Simulation summary

CsCl-type MnPt by DFT-LDA => mean atomic volume 13.7 Å³ per atom; vs observed: MnPt (P4/mmm): volume = 13.79 Å³/atom (diffraction)
Mo4Re (space group C2/m, no. 12), -1% equibiaxial strain in (001) by PET-OMat-S (machine-learned potential) => mean atomic volume 15.5 Å³ per atom
Al4PAs3 (space group Pmm2, no. 25), -1.6% equibiaxial strain in (001) by PBEsol+D3(BJ) => mean atomic volume 21.4 Å³ per atom
HfNbTi2Si4 (space group Pmmm, no. 47), P = 5 GPa by PET-OMAD-S (machine-learned potential) => mean atomic volume 14.8 Å³ per atom
CrMoO6 (space group P4mm) by r2SCAN meta-GGA => mean atomic volume 13.7 Å³ per atom
corundum-type In2O3 (space group R-3c) by PET-MAD-S 1.6 (machine-learned potential) => mean atomic volume 12.7 Å³ per atom; vs observed: volume = 12.61 Å³/atom (diffraction)
Al8C3Si3 (space group Cm, no. 8), -1% equibiaxial strain in (001) by DFT (PBE) => mean atomic volume 15.7 Å³ per atom
GdScTe2 (space group R-3m) by PET-OMat-S (machine-learned potential) => mean atomic volume 28.1 Å³ per atom
InBNAs (space group P-6m2) by PET-MAD-S 1.6+D3(BJ) (machine-learned potential) => mean atomic volume 17.5 Å³ per atom
Li8TiO6 (space group R-3, no. 148) by PET-MAD-S 1.6+D3(BJ) (machine-learned potential) => mean atomic volume 8.0 Å³ per atom
In2GeHfO7 (space group Cm, no. 8) by MACE-MPA-0 (machine-learned potential) => mean atomic volume 14.6 Å³ per atom
Nd2Ni17C3 (space group R-3m, no. 166) by DFT (PBE) => mean atomic volume 12.0 Å³ per atom